DFT results

HSE run on YNaSiO4 in Pnma finished: computed energy band gap = 6.07 eV
DD-r2SCANH with spin-orbit coupling run on TeO2 in P3121 finished: computed energy band gap = 4.23 eV [experimental value: TeO2 (P41212): optical gap = 3.5 eV]
G0W0 with spin-orbit coupling run on KAuF2 in I4/mcm finished: computed energy band gap = 3.14 eV
HSE run on CuAc2CsSeS3 in R3m finished: computed energy band gap = 2.54 eV
HSE run on Föppl-structure Li2O2 finished: computed energy band gap = 4.45 eV [experimental value: optical gap = 3.0 eV (powder, 295 K, UV/Vis diffuse reflectance)]
GGA-PBEsol run on AuEr3GeS7 in P6_3 (remark: 4f levels left out) finished: computed energy band gap = 1.62 eV
HSE run on SnCa2GeTe4 in Cm finished: computed energy band gap = 1.06 eV
HSE run on TiYO3Cl in C2/m finished: computed energy band gap = 4.80 eV